DFT results

compound & space group & case & theory & remark & result & experiment \\
\hline
tetragonal Ti3In & I4/mmm & (100)-oriented surface, thickness t = 8.0 Å & vdW-DF3-opt2 & doubtful: it includes the strain energy of another functional's geometry & surface energy 1.87 J/m^2 & - \\
hexagonal Ca2Zn3Al & P63/mmc & - & r2SCAN & - & unit-cell edge length a 5.617 Å; lattice parameter c 8.724 Å; calculated density 4.226 g cm⁻³; average nearest-neighbor distance 2.860 Å; minimum atomic pair distance r_min 2.729 Å & - \\
trigonal BaScV2O8 & P-3m1 & Vac_O^0 (1-fold site), supercell of 36 atoms & BLYP & - & mean density of states in a window of roughly ±0.4 eV centred on EF 0.457 states/eV per atom; spin polarization ratio near the Fermi energy -11.05 %; net spin magnetic moment per cell 0.694 μ_B; highest spin magnetic moment among all atomic sites 0.132 μ_B & - \\
orthorhombic Y3ZnN & Cmcm & (100)-oriented surface, thickness t = 3.5 Å & LDA & - & mean density of states in a window of roughly ±0.4 eV centred on EF 1.016 states/eV per atom & - \\
YMnCo₄ & F-43m & neutral Mn-on-Y antisite, supercell of 24 atoms & PBEsol+DMFT & - & maximum dynamically screened moment of a d shell in the paramagnetic state 3.870 μ_B; maximum instantaneous local moment of a d shell 3.969 μ_B & - \\
Sc5NiAg4 & - & (110) thin film, thickness: approx. 9 Å, indexing: ordered cell & r2SCAN & - & mean density of states in a window of roughly ±0.2 eV centred on EF 0.911 states/eV per atom & - \\
orthorhombic Zn2BiSbN4 & Pmn21 & - & LDA & doubtful: it includes the strain energy of another functional's geometry & formation enthalpy 0.00 eV/atom & - \\
Cd6SO5 & R3 & - & PBEsol & - & formation enthalpy -0.93 eV/atom & - \\
trigonal RbCrSe2 & P-3m1 & - & PBEsol & - & highest spin magnetic moment among all atomic sites 2.882 μ_B & - \\
triclinic Os4Sb4TeS3 & P1 & - & r2SCAN & - & volume 19.7 A^3/atom & - \\
MnNiCu2 & I4/mmm & Fe substituting for Mn, 1 in 9 & PBEsol & - & ΔE_sub 0.20 eV & - \\
Na2ZnCl2Br2 & Cmmm & - & r2SCAN & - & volume 24.9 A^3/atom & - \\
rhombohedral Cd3HgZn3S7 & R3m & - & HISS & - & theoretical largest eigenvalue gap in the neighborhood of the Fermi level 2.082 eV; theoretical E_gap (HOMO-LUMO) 2.082 eV & - \\
chalcopyrite CdSiAs2 & I-42d & Se substituting for Cd, 1 in 10 & r2SCAN+rVV10 & - & theoretical largest eigenvalue gap in the neighborhood of the Fermi level 1.086 eV; theoretical E_gap (HOMO-LUMO) 1.086 eV & undoped CdSiAs2 (I-42d): band gap = 1.6 eV \\
monoclinic SrTeO4 & C2/c & Sr_Te^0, supercell of 24 atoms & HSE06 & - & theoretical E_gap (HOMO-LUMO) 1.911 eV; net spin magnetic moment per cell 4 μ_B & - \\
triclinic Cr2Ta2C3 & P-1 & - & r2SCAN-L & - & mean density of states in a window of roughly ±0.4 eV centred on EF 0.518 states/eV per atom & - \\
Rb2CdSe2O6 & R-3m & As substituting for O, 1 in 24 & HSE06 & - & theoretical largest eigenvalue gap in the neighborhood of the Fermi level 2.068 eV; theoretical E_gap (HOMO-LUMO) 1.706 eV; net spin magnetic moment per cell 1 μ_B; highest spin magnetic moment among all atomic sites 0.418 μ_B & undoped Rb2CdSe2O6 (R-3m): band gap = 4.75 eV (powder, UV-vis diffuse reflectance) \\
B20 PtAl & P213 & (001) surface, 7.3 Å film & r2SCAN & - & average nearest-neighbor distance 2.525 Å; film thickness measured between the outermost atomic centers 5.539 Å; minimum atomic pair distance r_min 2.490 Å & - \\
hexagonal Ca4Mg3H14 & P-62m & Ca_Mg^0, relative to the pure elements, supercell of 63 atoms & PBEsol & - & defect formation enthalpy ΔHf -0.44 eV & - \\
Ti5Pt4Pd & P4/mmm & - & EAM (force field) & without LO-TO splitting & highest Γ-point phonon frequency 244 cm^-1 & - \\
tetragonal Ga4SnSb2Se & I-42m & As_Sb, 1 out of 10 & LDA & doubtful: it includes the strain energy of another functional's geometry & ΔE_sub -0.36 eV & - \\
mullite-type Bi2Al4O9 & - & Co_Al (6-fold site), 1 out of 8 & HSE06 & - & ΔE_sub 4.62 eV & - \\
rhombohedral Ga8P5Sb3 & R3 & P_Ga^0 (next to 2 P and 2 Sb), relative to the pure elements, supercell of 32 atoms & LDA & doubtful: it includes the strain energy of another functional's geometry & defect formation enthalpy ΔHf 1.45 eV & - \\
monoclinic Zr3TiCo4Ge4 & Cm & - & r2SCAN+rVV10 & - & volume 15.1 A^3/atom & - \\
monoclinic WMoSSe3 & Pm & freestanding sheet, 1-layer slab & rev-vdW-DF2 & doubtful & CBM depth below vacuum 4.20 eV & - \\
orthorhombic Ti2ZnN & Cmcm & - & r2SCAN & - & mean density of states in a window of roughly ±0.2 eV centred on EF 0.526 states/eV per atom & - \\
monoclinic SrIrO4 & C2/c & - & r2SCAN & - & minimum atomic pair distance r_min 1.870 Å & - \\
rhombohedral Sc3AlO6 & R-3 & Br_O (site 2 of 2), 1 out of 24 & PBEsol & - & net spin magnetic moment per cell 1 μ_B; highest spin magnetic moment among all atomic sites 0.154 μ_B & - \\
hexagonal MoNi3 & P63/mmc & Co_Mo, 1 out of 6 & HSE06 & - & mean density of states in a window of roughly ±0.4 eV centred on EF 0.397 states/eV per atom; spin polarization ratio near the Fermi energy -1.42 %; net spin magnetic moment per cell 2.365 μ_B; highest spin magnetic moment among all atomic sites 2.432 μ_B & - \\
tetragonal YScSn & P4/nmm & (101)-oriented surface, thickness t = 7.7 Å & SevenNet-0 (machine-learned potential) & - & surface energy 0.93 J/m^2 & - \\
monoclinic MgHg3STe3 & Pm & - & r2SCAN & doubtful: it includes the strain energy of another functional's geometry & formation enthalpy -0.44 eV/atom & - \\
rhombohedral CuO2Br & R-3m & (11-20)-oriented surface, thickness t = 7.9 Å & HISS & - & theoretical band gap Eg 0.00 eV & - \\